Computed values

Formula	Space group	Case	Method	Result	experiment
Sc₆S₂Se₂Te₅	C2/m	-	HSE06+D3(BJ)	calculated Eg^dir 1.372 eV	-
MgPbSrH₆	P3m1	-	DFT (r2SCAN)	calculated Eg^dir 2.619 eV	-
SnPb₄Se₄Te	R3m	-	hybrid DFT (HSE06)	calculated Eg^dir 0.508 eV	SnPb4Se4Te (alloy, Fm-3m): band gap 0.14 eV (300 K, handbook value)
C₅H₁₆N₂O₁₀P₂	P1̄	pressure: 2 GPa	rVV10	calculated Eg^dir 4.338 eV	-
C₁₂H₁₂Cl₄N₂Pd	P1̄	-	HSE06+D3(BJ)	calculated Eg^dir 2.422 eV	-
CBrN	Pmmn	using the CClN cell parameters	HISS	calculated Eg^dir 6.851 eV	-
COS	R3m	at 3 GPa	GW (G0W0@r2SCAN)	calculated Eg^dir 8.039 eV	-
Sr₆SSe₃Te₂	C2/m	using the Ba₆SSe₃Te₂ cell parameters	DFT (PBEsol)	calculated Eg^dir 2.042 eV	-
Al6N5As	R3	-1% biaxial strain in the (0001) plane	DD-RSH-CAM	calculated Eg^dir 3.638 eV	-
GaInS₃	Cmc2₁	+1% strain along the [001] axis, no transverse cell relaxation	HSE06+D3(BJ)	calculated Eg^dir 2.861 eV	unstrained GaInS3 (P61): band gap 2.73 eV (imaging spectroscopic ellipsometry)
Ca₃GeO₅	P4̄3m	using the Sr₃GeO₅ cell parameters	rSCAN	calculated Eg^dir 2.748 eV	-
Y6WS12	R-3	-2.4% biaxial strain in the (0001) plane, other dimensions held	TASK	calculated Eg^dir 1.194 eV	-
CdLi₂SiS₂Se₂	Fmm2	-	hybrid DFT (HSE06)	calculated Eg^dir 3.201 eV	-
As3Al2N3P2	Cm	on the lattice of In3Al2N3P2	hybrid DFT (HSE06)	calculated Eg^dir 0.458 eV	-
Al₃ZnAsTe₄	P1	-	hybrid DFT (HSE06)	calculated Eg^dir 2.490 eV	-
Ac₂O₃	P3̄m1	(0001)-plane biaxial strain: -2%	HSEsol	calculated Eg^dir 5.186 eV	-
CsIF2	P63/mmc	-	SOGGA11-X	calculated Eg^dir 5.766 eV	-
Ti₄S₂Te₃Se₃	Pm	-	HISS	calculated Eg^dir 0.781 eV	-
TeSe₃O	P1	(001)-plane biaxial strain: -1.5%	DD-r2SCANH	calculated Eg^dir 1.821 eV	-
ordered ZnSe₀.₂Te₀.₈	Cm	+3% strain applied along the [001] axis	hybrid DFT (HSE06)	calculated Eg^dir 1.934 eV	-
Au₃La₃Sb₂AsH₃	R3	-	hybrid DFT (HSE06)	calculated Eg^dir 1.016 eV; harmonic average of the effective mass of holes over crystal directions 0.160 mₑ	-
Ti2PtNiGe2	R3m	-	DD-r2SCANH	calculated Eg^dir 1.547 eV	-
C₄H₃F₂N	Pbca	pressure: 2 GPa	vdW-DF3-opt1	calculated Eg^dir 3.000 eV	-
BaAs₃	P2₁/c	using the BaP₃ cell parameters	revPBE0	calculated Eg^dir 2.280 eV; median optical transition energy 4.866 eV	-
SrNa₂Se₂	P3̄m1	(112̄0)-plane biaxial strain: +1%	r2SCAN0	calculated Eg^dir 4.298 eV	-
Hf₂GeSiO₈	I4̄	-	TASK	calculated Eg^dir 6.177 eV	-
Sn2Pt2S3Se5	Pm	on the lattice of Ti2Pt2S3Se5	hybrid DFT (HSE06)	calculated Eg^dir 1.145 eV; median optical transition energy 3.865 eV	-
C8H8N2S2	C2/c	at 3 GPa	revPBE0	calculated Eg^dir 2.741 eV	-
SnCd3SeTe3	Amm2	-	DFT (r2SCAN)	calculated Eg^dir 1.052 eV	-
Al₃In₃P₂As₄	P3m1	(0001)-plane biaxial strain: +1.5%	PBEsol+D3(BJ)	calculated Eg^dir 0.639 eV	-
ZrPbO₃	Amm2	-	DFT (r2SCAN)	calculated Eg^dir 3.353 eV	-
HfZrI4Cl2	C2	+2% biaxial strain in the (001) plane	HSE06+D3(BJ)	calculated Eg^dir 0.750 eV	-